First-principles data

compound; space group; case; theory; remark; calculated band gap [eV]; experiment
Ru2NbN3; P-3m1; -; r²SCAN; -; 0.0; -
Ta2Cd2O7; Fd-3m, No. 227; -; HSE06@PBE; -; 3.6; band gap = 3.35 eV
TiNb7N8; P2/m; -; WC; -; 0.0; -
PbAu2S3; Cc, No. 9; -; PBEsol; -; 0.3; -
Al2YLuO6; R32, No. 155; +1% (10-10) biaxial strain; PBEsol; doubtful: the cells may differ in a second way, such as a distortion that only some of them made, so their differences needn't come from the stated change; 5.0; -
VReS4; -; sheet, +4.5% uniaxial strain along a shortest lattice vector; LDA; -; 1.0; -
Pt2SSe3; Pm, No. 6; ordered, space group Pm, 42% unlike pairs; rev-vdW-DF2; -; 0.0; -
In2Ga2AsSb3; Cm; -; r²SCAN; -; 0.0; -
CuPt-ordered AlGaAs2; -; -4.5% strain applied along the [0001] axis; HSE06@PBE; -; 1.1; -
NbMoSi4; Cmmm; on the lattice of CoMoSi4; PBEsol; -; 0.0; -
WN; C2/m, No. 12; -; PBE; -; 0.0; -
FeMnSr2O6; P4/mmm, No. 123; +1.5% biaxial (001) strain at constant perpendicular cell length; PBE; -; 0.0; -
Nb2FeLiO6; Pmm2, No. 25; P = 8 GPa; HSE06; -; 0.0; -
VS2; -; free-standing 2D crystal; HSE06; -; 0.0; -
SnCs2BrClI4; I4mm, No. 107; +3% (001) biaxial strain; HSE03; -; 1.4; -
cubic CsSnI3; Pm-3m; -0.8% biaxial strain in the (111) plane; B3PW91; -; 1.1; -
Sn3ZnMn2Sr2; I4mm, No. 107; -; r²SCAN; -; 0.0; -
Na2MgC2O6; R-3; -; r²SCAN; -; 5.3; -
GaI3O9; P6_3, No. 173; in the AlI3O9 lattice; HSE03; -; 4.1; unstrained GaI3O9 (P63): band gap = 3.94 eV (powder, optical measurement)
TiHfB2; Pmc2_1, No. 26; -3% (001) biaxial strain; PBEsol; -; 0.0; -
Pt3ZnO6; Cmmm; +1.5% uniaxial strain along [100], other dimensions held; HSE06@PBE; -; 1.2; -
InAlB2Sb4; P-4m2, No. 115; -; PBE; -; 0.0; -
AlGa3N2P2; Cmm2, No. 35; +3.6% biaxial (001) strain at constant perpendicular cell length; PBEsol; -; 0.0; -
Sr2KAsBr2; P-6m2, No. 187; -; GW (G0W0 from LDA); -; 1.0; -
YGaAl4N6; Cm; -; PBE0@PBE; -; 4.7; -
ZnCuO2; P3m1, No. 156; -; PBE+U; -; 0.0; -
Ge3Si3N8; C2, No. 5; -1% (100) biaxial strain; PBEsol; -; 3.0; -
CrB-type AlHf; -; P = 20 GPa; PBE; -; 0.0; -
AuAsSSe; R3m, No. 160; P = 3 GPa; PBE0; -; 1.5; -
Al3GaN4; P3m1, No. 156; -; HSEsol; -; 4.5; Al3GaN4 (alloy, P63mc): band gap = 5.2 eV (film, doped, 295 K, photoluminescence)
hexagonal GeSb4Te7; P-3m1, No. 164; +0.5% (0001) biaxial strain; rev-vdW-DF2; doubtful: the gap is so narrow that the bands may be crossed or inverted; 0.1; GeSb4Te7 (amorphous): optical gap = 0.5 eV (film, optical transmission)
NiPtNb2Si2; R-3m, No. 166; in the Nb2CoNiSi2 lattice; vdW-DF-cx; -; 0.0; -